Computed values

## AgI (space group Pmmn)
DFT (r2SCAN) results
net magnetic moment μ: 0.0 Bohr magnetons per atom

## bismuth oxysulfide (Bi<sub>2</sub>O<sub>2</sub>S) (space group P-3m1)
hybrid DFT (HSE06) results
calculated band-gap energy: 2.4 eV

## K2NiMnCl6 (space group P21/c)
r²SCAN+U+rVV10 results
ρ<sub>calc</sub>: 2.92 g cm⁻³
energy relative to competing phases: 20 meV atom⁻¹

## Ag2LaLuS4 (space group Pc)
DFT (r2SCAN) results
energy relative to competing phases: 32 meV atom⁻¹

## FeNaO<sub>6</sub>Se<sub>2</sub> (space group P2<sub>1</sub>/c)
DFT (r2SCAN) results
enthalpy of formation: -1.3 eV/atom

## Tl<sub>7</sub>Mn<sub>2</sub>F<sub>11</sub> (thallium manganese fluoride) (space group Amm2)
r²SCAN+U results
calculated band-gap energy: 2.4 eV

## cubic antiperovskite BrK<sub>3</sub>O
DFT (r2SCAN) results
net magnetic moment μ: 0.0 Bohr magnetons per atom

## Hf<sub>2</sub>V<sub>2</sub>C<sub>3</sub> (hafnium vanadium carbide) (space group C2/m)
DFT (r2SCAN) results
enthalpy of formation: -0.8 eV/atom

## ZrPtGe (zirconium platinum germanide) (space group Pnma)
DFT-PBE results
atomic volume: 17 Å^3/atom
observed: volume 16.91 Å³/atom (295 K, diffraction)

## Ag2HgSnS4 (space group P-42c)
r²SCAN+rVV10 results
shear modulus G: 12 GPa
elastic modulus (E): 33 GPa

## CdO<sub>3</sub>Po (space group R-3)
r²SCAN+rVV10 results
ρ<sub>calc</sub>: 8.16 g cm⁻³
energy relative to competing phases: 96 meV atom⁻¹
cohesive energy per atom: 3.60 eV/atom

## Cs<sub>2</sub>Li<sub>2</sub>SnO<sub>4</sub> (cesium lithium tin oxide) (space group P-1)
G0W0 from r²SCAN results
calculated difference between the direct and fundamental G0W0 band gaps without excitonic effects: 0.02 eV

## ilmenite sodium bismuthate (space group R-3)
an optimally tuned hybrid (PBE-based) results
tuned amount of Fock exchange in the short range: 19.5 %
spread of the Wannier function used for tuning: 0.93 Å²

## intermetallic TiPtGa (space group P6<sub>3</sub>/mmc)
DFT-PBE results
ρ<sub>calc</sub>: 11.15 g cm⁻³
energy relative to competing phases: -102 meV atom⁻¹
cohesive energy per atom: 5.30 eV/atom
D(E<sub>F</sub>): 0.60 per eV per atom

## TiWC2 (space group R-3m)
DFT (r2SCAN) results
net magnetic moment μ: 0.0 Bohr magnetons per atom

## BaSn4Te5 (space group R-3m)
DFT (r2SCAN) results
enthalpy of formation: -0.6 eV/atom

## S<sub>4</sub>SiZn<sub>2</sub> (space group I-4)
DFT-PBE results
ρ<sub>calc</sub>: 3.30 g cm⁻³
cohesive energy per atom: 3.44 eV/atom

## BiPoSm (space group P4/nmm)
r²SCAN+rVV10 results
ρ<sub>calc</sub>: 9.44 g cm⁻³
energy relative to competing phases: 182 meV atom⁻¹
D(E<sub>F</sub>): 0.49 per eV per atom

## intermetallic GdGaAl (space group Pnma)
DFT (r2SCAN) results
net magnetic moment μ: 2.6 Bohr magnetons per atom

## IrPSe (space group P2<sub>1</sub>3), start: r²SCAN
GW (G0W0 from r²SCAN) results
calculated band-gap energy: 2.1 eV

## Cu3Al (space group I4/mmm)
DFT (r2SCAN) results
atomic volume: 12 Å^3/atom

## TlTe<sub>3</sub> (thallium telluride) (space group P4/mbm)
r²SCAN+rVV10 results
ρ<sub>calc</sub>: 7.53 g cm⁻³
energy relative to competing phases: 62 meV atom⁻¹
cohesive energy per atom: 2.54 eV/atom
D(E<sub>F</sub>): 0.48 per eV per atom

## AsSeTi (space group P4/nmm)
r²SCAN+rVV10 results
calculated band-gap energy: 0.0 eV

## NaCuTe (sodium copper telluride) (space group Pnma)
r²SCAN+rVV10 results
enthalpy of formation: -0.6 eV/atom

## LiIrS2 (space group P-3m1), element: Li
r²SCAN+rVV10, harmonic results
RMS displacement of Li along one axis at 298 K (r2SCAN): 0.149 Å

## BiIO<sub>2</sub>Sr (space group Cmcm)
r²SCAN+rVV10 results
enthalpy of formation: -2.1 eV/atom

## FeVF<sub>4</sub> (iron vanadium fluoride) (space group P2<sub>1</sub>/c)
r²SCAN+U results
calculated minimum vertical gap between the valence and conduction bands: 2.26 eV

## LiMgFeF<sub>6</sub> (lithium magnesium iron fluoride) (space group P312)
r²SCAN+U results
atomic volume: 11 Å^3/atom

## IMn<sub>2</sub>P (space group P-3m1)
DFT (r2SCAN) results
net magnetic moment μ: 0.0 Bohr magnetons per atom

## BaPbAs (barium lead arsenide) (space group P4/nmm)
DFT (r2SCAN) results
net magnetic moment μ: 0.0 Bohr magnetons per atom

## LaBe<sub>2</sub>H<sub>7</sub> (lanthanum beryllium hydride) (space group P1)
DFT (r2SCAN) results
energy relative to competing phases: 29 meV atom⁻¹

## Fr2MnTeO6 (space group P-3m1)
r²SCAN+U results
net magnetic moment μ: 0.0 Bohr magnetons per atom